We ran HSE06 on titania (space group #15) and found that its theoretical smallest direct gap is 5.227 eV. Experimentally, TiO2 (anatase, I41/amd) has a smallest direct gap of 3.5 eV.
When GeCO4 (space group #5) is calculated with r2SCAN, the theoretical smallest direct gap is 3.195 eV.
When Pb4As2S5Te2 (space group #166) is calculated with rev-vdW-DF2, the theoretical smallest direct gap is 0.194 eV.
When SnSiSe4 (space group #5) is calculated with HSE06@PBE, the theoretical smallest direct gap is 1.794 eV.
When YScO3 (space group P63/mmc) (+1.6% uniaxial strain along [1-100], other dimensions held) is calculated with HSE06, the theoretical smallest direct gap is 4.869 eV.
We ran PBE0@PBE on GeBrI (space group #156) (same cell size and shape as SnBrI) and found that its theoretical smallest direct gap is 3.748 eV.
We ran SCAN on Zr3GeO8 (space group #38) and found that its theoretical smallest direct gap is 3.286 eV.
When Li3CaMnN3 (space group #148) is calculated with HSE06, the theoretical smallest direct gap is 2.771 eV and the largest spin moment on one atom is 2.330 μB. As measured, Li3CaMnN3 (R-3) has a band gap of 1.19 eV (powder, diffuse reflectance).
We ran PBE+U on BaTiO2S (space group #123) and found that its theoretical smallest direct gap is 1.178 eV.
When stannite copper cadmium tin selenide ((001)-plane biaxial strain: -2.4%) is calculated with HSE06, the theoretical smallest direct gap is 0.585 eV. When unstrained Cu2CdSnSe4 (tetragonal, I-42m) is measured, the band gap is 0.96 eV.
When tetragonal strontium hafnate is calculated with LDA, the theoretical smallest direct gap is 4.186 eV. As measured, SrHfO3 (Pnma) has a band gap of 6.1 eV (film, spectroscopic ellipsometry).
When TlLi3H8N4 (space group I-4) is calculated with HSE06@PBE, the theoretical smallest direct gap is 2.703 eV.